First-principles data

Calculations on C₁₄H₁₄N₄O₆ in P1̄ with r²SCAN+D3(BJ) yield a CBM effective mass of 4.30 mₑ. With BEEF-vdW, we obtain for BaSb7O9 in P4/mmm (remark: doubtful: it includes the strain energy of another functional's geometry) an E_f of -1.07 eV per atom. With DFT-PBEsol, we obtain for Co₂Ni₃Pd₃ in P2/m (-1% uniaxial strain along [010]) a total magnetic moment per atom of 0.81 μB per atom. Calculations on CrCu₃ in Pmmn with DFT (LDA) (remark: not the ground state) yield a total magnetic moment per atom of 0.84 μB per atom. Calculations on Cs₂LiNF₆ in Fm3̄m (at 9 GPa) with DFT-HSE06 yield a calculated E_gap of 4.14 eV. Calculations on LiCu₃ in Pm3̄m with DFT-PBEsol yield a compression modulus of 112 GPa. Calculations on Xe in P6₃/mmc (-1.2% biaxial strain in the (0001) plane) with DFT (LDA) yield an elastic strain energy of 1.142 meV atom⁻¹ and an average in-plane stress (tensile positive) of -0.204 GPa. Calculations on BaGeBr₆ in Fm3̄m with PET-MAD-S 1.6 (machine-learned potential) yield a compression modulus of 20 GPa. With DFT-PBEsol, we obtain for SrYF5 in Immm a CBM effective mass of 0.62 mₑ. With DFT-r2SCAN, we obtain for CoNi5 in P4/mmm (+0.5% biaxial strain in the (001) plane) an average DOS within approximately ±0.2 eV of the Fermi level of 1.095 states/eV per atom, a spin polarization near the Fermi level of -76.55 %, a maximum site-projected spin moment of 1.949 Bohr magnetons, an elastic strain energy of 0.406 meV atom⁻¹ and an average in-plane stress (tensile positive) of 1.478 GPa. Calculations on LiYRhSb in F4̄3m with DFT-PBEsol yield a compression modulus of 107 GPa. Calculations on MnPd2PtNi4 in P4/mmm with DFT-PBEsol yield an a-axis length of 3.721 Å, a cell length c of 7.181 Å, a density ρ of 11.65 g/cm^3 and an average distance from each atom to its closest neighbor of 2.577 Å. With DFT-r2SCAN, we obtain for Ca2SnO4 in I4/mmm an E_f of -2.62 eV per atom. With rVV10, we obtain for C₆H₁₈N₈O₆S₂ in P1̄ (-3.6% biaxial strain in the (001) plane, other dimensions held) a CBM effective mass of 2.21 mₑ. With DFT-HSE06, we obtain for TiTa₂NiSi₄ in Pmm2 (at 3 GPa) a calculated E_gap of 0.00 eV. Measurements on unstrained U3Si (I4/mcm) find a volume of 19.77 Å³/atom (diffraction). Calculations on tetragonal U₃Si (+2.4% biaxial strain in the (100) plane) with PET-MAD-S 1.6 (machine-learned potential) yield an average volume per atom of 19.3 Å³ per atom. Calculations on In₃Al₄As₄Bi₃ in R3m with DFT-PBEsol yield an average volume per atom of 28.9 Å³ per atom. Calculations on Sc₃TiPd₄ in I4/mmm (+1% biaxial strain in the (001) plane) with DFT-r2SCAN yield an a-axis length of 4.675 Å, a cell length c of 12.86 Å, a density ρ of 7.190 g/cm^3, an average distance from each atom to its closest neighbor of 2.810 Å, a shortest Pd–X distance (X in the first shell) of 2.793 Å and a longest Pd–X distance (X = first-shell neighbor) of 3.373 Å. Experiment gives unstrained PtS (P42/mmc) a volume of 18.36 Å³/atom (diffraction). With WC, we obtain for cooperite (PtS) (+0.75% biaxial strain in the (001) plane) an average volume per atom of 18.6 Å³ per atom. With rSCAN, we obtain for ZrSnSe₂S₂ in P4̄ (at 3 GPa) an average volume per atom of 26.9 Å³ per atom. Calculations on Eu₂Pd₂Al in Fdd2 with DFT-PBEsol yield an average volume per atom of 21.9 Å³ per atom. Calculations on Ta in Fd3̄m with WC (remark: doubtful: it includes the strain energy of another functional's geometry) yield an energy relative to the Cccm phase of 11.66 meV atom⁻¹. Calculations on Hf₄Fe₃Pt in Pmmm with SevenNet-l3i5 (machine-learned potential) yield a VRH shear modulus G of 38.31 GPa, a Hill-averaged Young's modulus of 106.8 GPa, a Poisson's ratio (Hill) of 0.394, a longitudinal acoustic velocity (polycrystalline average) of 4.002 km s⁻¹, a transverse wave speed cT in a polycrystalline solid of 1.671 km s⁻¹ and a ΘD (elastic) of 222.0 K. Calculations on Sr2YFeO6 in Fm-3m with LAK yield a maximum site-projected spin moment of 2.751 Bohr magnetons. Calculations on Ba₂RhAu in R3m with SCAN (remark: doubtful: it includes the strain energy of another functional's geometry) yield an E_f of -0.49 eV per atom. Calculations on TlCdSbBr6 in P312 with DFT (LDA) yield a CBM effective mass of 1.02 mₑ. Calculations on K₅HF₄ in R3̄m with DFT-PBEsol yield an average volume per atom of 19.2 Å³ per atom. With DFT-r2SCAN, we obtain for KHgTlCl₆ in P312 an elastic stiffness coefficient c33 of 15.07 GPa, an elastic stiffness coefficient c44 of 6.73 GPa, a Poisson's ratio (Hill) of 0.372, a longitudinal acoustic velocity (polycrystalline average) of 2.432 km s⁻¹, a transverse wave speed cT in a polycrystalline solid of 1.097 km s⁻¹ and a ΘD (elastic) of 117.7 K. Calculations on orthorhombic BaSi₂ (+3.6% biaxial strain in the (100) plane, other dimensions held) with DFT-r2SCAN yield a hole effective mass mh* harmonically averaged over directions of 0.577 mₑ, an elastic strain energy of 17.67 meV atom⁻¹ and an average in-plane stress (tensile positive) of 2.521 GPa. With DFT-HSE06, we obtain for HfZrW2C2N2 in C2/m an E_f of -0.52 eV per atom. Calculations on HoFe₃Cu₂ in P6/mmm with MACE-MPA-0 (machine-learned potential) yield an average volume per atom of 14.8 Å³ per atom. With PET-MAD-S 1.6 (machine-learned potential), we obtain for LiAuSe in Cmcm an average volume per atom of 24.8 Å³ per atom.